First-principles data

crystal; space group; lab value; functional; volume per atom [Å3/atom]
germanium diselenide; Fdd2; -; PBE; 33.8
RuRh2Al3; P-3m1; -; MACE-MPA-0 (machine-learned potential); 13.5
YGa3O6; R3; -; SevenNet-0 (machine-learned potential); 11.1
ordered W0.5Mo0.5S1.5Se0.5; Pm; -; PET-OMat-S+D3(BJ) (machine-learned potential); 18.1
sodium chloride; -; volume = 22.42 Å³/atom (295 K, diffraction); PBEsol; 22.5
MnFe2Co2; C2/m; -; MEAM (force field); 11.5
epsilon-Ag3Sn; -; volume = 18.49 Å³/atom (diffraction); MACE-MPA-0 (machine-learned potential); 19.5
TaPO5; C2/c; TaPO5 (P21/c): volume = 14.08 Å³/atom (diffraction); PBE; 13.1
Mn3Co; Pm-3m; -; MEAM (force field); 11.9
ordered Al0.5Ga0.5P0.5As0.5; Pmc2_1; -; GFN1-xTB (tight binding); 22.2
B1 indium nitride; -; InN (P63mc): volume = 15.39 Å³/atom (diffraction); PET-OMAD-S (machine-learned potential); 12.6
La2TaSbO8; Cm; -; r²SCAN; 13.6